With r2SCAN+rVV10, we obtain for Ge2Al2O5 (P-3m1, No. 164) a volume of 11 Å³/atom.

As measured, PdCu3 (Pm-3m) has a volume of 12.56 Å³/atom (diffraction). Calculations on L12 PdCu3 (Pm-3m, No. 221) with DFT (PBEsol) yield a volume of 12 Å³/atom.

With rSCAN, we obtain for Pt8Ge3Si5 (Pm) (+0.5% biaxial strain in the (001) plane) a density of states within about 0.4 eV of the Fermi level of 0.251 states/eV per atom.

With DFT (PBE), we obtain for ordered HgS0.25Se0.25Te0.5 (P3m1, No. 156) (remark: without LO-TO splitting) a top optical phonon of 220 cm-1.